Ga (space group No. 64) / PET-OMAD-S (machine-learned potential) / GH: 26.24 GPa / Hill-averaged Young's modulus: 68.21 GPa / isotropic Poisson ratio (VRH): 0.300 / polycrystalline longitudinal sound velocity: 3.890 km/s / transverse acoustic velocity vT in polycrystalline form: 2.080 km/s / elastic Debye temperature θD: 258.8 K; vs experimental value: shear modulus = 37.4 GPa, Young's modulus = 92.6 GPa (pseudotetragonal, 273 K), Poisson's ratio = 0.22 (elastic moduli against pressure), Debye temperature = 320 K (compiled low-temperature limit)
ordered Ta0.5Nb0.5Ru (space group No. 123) / MACE-MPA-0 (machine-learned potential) / GH: 65.40 GPa / Hill-averaged Young's modulus: 177.1 GPa / single-crystal elastic constant C11: 324.2 GPa / single-crystal elastic constant C12: 121.7 GPa / single-crystal elastic constant C13: 142.9 GPa / single-crystal elastic constant C33: 360.6 GPa
platinum tin oxide (PtSnO2) (space group No. 166) / PET-OMat-S (machine-learned potential) / GH: 20.43 GPa / Hill-averaged Young's modulus: 57.73 GPa / single-crystal elastic constant C11: 113.3 GPa / single-crystal elastic constant C12: 82.93 GPa / single-crystal elastic constant C13: 113.0 GPa / single-crystal elastic constant C33: 278.2 GPa
wurtzite ZnTe (space group P63mc) / PET-OMAD-S (machine-learned potential) / GH: 23.25 GPa / Hill-averaged Young's modulus: 60.09 GPa / single-crystal elastic constant C11: 81.64 GPa / single-crystal elastic constant C12: 36.80 GPa / single-crystal elastic constant C13: 25.93 GPa / single-crystal elastic constant C33: 93.84 GPa; vs experimental value: ZnTe (F-43m): shear modulus = 23.4 GPa; ZnTe (zincblende, F-43m): Young's modulus = 64 GPa (isotropic polycrystal average)